Simulation summary

When Zn17GaSe3S6Te9 (space group No. 8) is calculated with GGA-PBEsol, the a is 15.11 Å, the b lattice parameter is 12.30 Å and the cell length c is 9.735 Å. When ordered AlP0.5As0.5 (space group No. 156) is calculated with GGA-PBEsol, the calculated band gap Eg is 1.60 eV. We ran GGA-PBEsol on the (110) facet of LiAg2Cd (space group No. 225) (6.9 Å thick layer) (remark: doubtful) and found that its near-Fermi-level density of states (DOS, window half-width ≈ 0.2 eV) is 0.378 states/eV per atom. When the (010) facet of TiWGa6 (space group No. 12) (5.7 Å thick layer) is calculated with PET-MAD-S 1.6 (machine-learned potential), the surface formation energy is 1.55 J m⁻². When the (10-10) facet of WCu5 (space group No. 182) (7.8 Å thick layer) is calculated with GGA-PBE, the work function Φ is 4.18 eV. We ran r²SCAN on B4P3N (space group No. 215) and found that its CBM effective mass is 0.45 m_0. When a palladium dopant on a cobalt site in TaMoCo2 (space group No. 65) (Pd doping level: 25%) is calculated with GGA-PBEsol, the near-Fermi-level density of states (DOS, window half-width ≈ 0.4 eV) is 0.891 states/eV per atom. We ran PW91 on AlAs and found that its V/N is 23.9 Å³ per atom. When it is measured, the volume is 22.67 Å³/atom (diffraction). When the (001) surface of ZrGe (space group Fm-3m) (21.6 Å film) is calculated with r²SCAN (remark: doubtful: it includes the strain energy of another functional's geometry), the surface formation energy is 0.96 J m⁻². When ferroelectric LiNbO3 is calculated with r²SCAN, the V/N is 10.6 Å³ per atom. In experiments on LiNbO3 (R3c), the volume is 10.61 Å³/atom (293 K, diffraction). When ordered Ta0.25Nb0.75N (space group No. 44) is calculated with GGA-PBE (remark: doubtful: it includes the strain energy of another functional's geometry), the enthalpy of formation is -1.13 eV per atom. When a neutral O interstitial in ZrTe2 (space group P-3m1) (27-atom cell) is calculated with GGA-PBE, the near-Fermi-level density of states (DOS, window half-width ≈ 0.4 eV) is 0.326 states/eV per atom. When Hf6CN3 (space group No. 6) is calculated with r²SCAN, the near-Fermi-level density of states (DOS, window half-width ≈ 0.4 eV) is 0.376 states/eV per atom. When In6PNAs2Sb2 (space group No. 8) is calculated with r²SCAN, the volumetric mass density is 5.694 g/cm3, the mean nearest-neighbour distance is 2.503 Å, the a is 18.50 Å, the b lattice parameter is 4.243 Å, the cell length c is 8.605 Å and the β angle of the conventional unit cell is 103.2 deg. We ran GGA-PBE on ordered Si0.625Ge0.375 (space group No. 215) and found that its S-wave velocity of the polycrystalline material is 4.144 km/s and its elastic-constant Debye temperature TD is 488.8 K. We ran r²SCAN on the (001) facet of pyrite-type PtBi2 (10.1 Å thick layer) and found that its near-Fermi-level density of states (DOS, window half-width ≈ 0.2 eV) is 0.404 states/eV per atom.